Compound	Space group	Case	Theory	Result	experimental value
WHf$_2$ZrS$_5$Se$_3$	#6	-	PBE+D3(BJ)	volume 21 Å³ per atom	-
ZrCrN$_2$	#123	-	PET-OMat-S (machine-learned potential)	shear modulus (Hill average) 125.8 GPa; Young's modulus (Hill average) 312.4 GPa; elastic constant C11 370.2 GPa; elastic constant C12 124.1 GPa; elastic constant C13 101.5 GPa; elastic constant C33 421.2 GPa	-
Ag3AsS3	R3c	+1.5% uniaxial strain along [0001]	HSE06@PBE	computed smallest direct gap 2.307 eV	unstrained Ag3AsS3 (R3c): smallest direct gap = 2.17 eV (optical absorption)
Ta2NbN3	P-6	-2% biaxial strain in the (10-10) plane	PET-MAD-S 1.6 (machine-learned potential)	energy relative to the unstrained cell 17.02 meV/atom; mean in-plane stress, positive in tension -11.89 GPa	-
ScYN$_2$	#156	-	SevenNet-0 (machine-learned potential)	elastic constant C44 85.26 GPa	-
wurtzite zinc monoselenide	#186	+1.5% biaxial strain parallel to (0001)	Stillinger-Weber (force field)	energy relative to the unstrained cell 3.655 meV/atom; mean in-plane stress, positive in tension 1.752 GPa	-
Hf$_3$ZrO$_8$	#111	-	HSE06@PBE	computed smallest direct gap 6.460 eV	-
cubic barium silicide	#213	-	DFT-PBE	formation energy -0.4 eV per atom	BaSi2 (Pnma): formation enthalpy = -36.6 kcal/mol (298 K)
Ga$_2$Al$_2$GeO$_8$	#12	under uniaxial strain of +2% in the [001] direction, other dimensions fixed	DFT-PBEsol	computed band gap 2.8 eV	-
Sr$_2$CaGa$_3$Ge$_3$H$_3$	#146	-	DFT-PBEsol	lowest optical phonon at the zone centre (negative if imaginary) 89.21 cm⁻¹	-
Hf$_2$GeSiO$_8$	#12	-	DFT-PBE	density 7.507 g/cm³; mean distance to the nearest neighbour 1.886 Å; lattice constant a 9.242 Å; lattice constant b 6.048 Å; lattice constant c 4.637 Å; β of the conventional cell 91.28 °	-
HfZrS$_4$	#115	-	vdW-DF-C09	mean electron effective mass 0.48 electron masses	-